Computed values

DFT (r2SCAN) run on Y4C5 (P2/m) finished: bulk modulus = 107 GPa
r2SCAN+rVV10 run on CuAu-type copper gallium diselenide finished: volume = 21.5 Å³/atom; vs expt.: CuGaSe2 (I-42d): volume = 21.76 Å³/atom (293 K, diffraction)
r2SCAN+rVV10 run on trigonal Mg₂In₂Se₄S (P-3m1, no. 164) finished: density = 4.65 g/cm³, energy above competing phases = 38 meV/atom, cohesive energy = 3.59 eV/atom
r2SCAN+rVV10 run on SbI3Cl8 (P-1) finished: density = 3.50 g/cm³, energy above competing phases = -14 meV/atom, cohesive energy = 2.04 eV/atom
DD-r2SCANH with spin-orbit coupling run on SrGa4O7 (C2/c) finished: excess of the least direct gap over the band gap by DD-r2SCANH = 0.00 eV
DFT (r2SCAN) run on (13-1) monoclinic PrSc₁₁Al₁₂N₂₄ surface (Pm, no. 6) finished: surface energy = 1.63 J/m2
derived from HSE06, and from the study of self-trapping (r2SCAN, with the carrier's self-interaction removed), with any spin-orbit correction run on monoclinic Na₂MgSiO₄ (Pc, no. 7) finished: computed band gap, with any spin-orbit shift, less the depth of the self-trapped hole's level = 3.44 eV
G₀W₀@r2SCAN run on Sc4C3 (I-43d), start: r²SCAN finished: least direct gap by G0W0 from r2SCAN = 1.04 eV, excess of the least direct gap over the band gap by G0W0 from r2SCAN = 0.00 eV
hybrid DFT (HSE06) run on trigonal BaCa₂O₃ (P-3m1, no. 164) finished: computed least direct gap = 4.07 eV, computed band gap with spin-orbit coupling = 3.85 eV
a hybrid's calculation of manganese's light (HSE06 ΔSCF on r2SCAN+U's structure, scaled to measurement) run on rhombohedral MgScAlO₄ (R3m, no. 160) finished: energy of Mn²⁺'s emission = 1.832 eV
r2SCAN+rVV10 run on tetragonal ScZr₂Sb (I-4, no. 82) (remark: the magnetic order is undecided) finished: net magnetic moment = 0.14 μB/atom
DFT (r2SCAN) run on (10-3) monoclinic La₂Pt₄B surface (P2₁/m, no. 11) finished: work function = 3.62 eV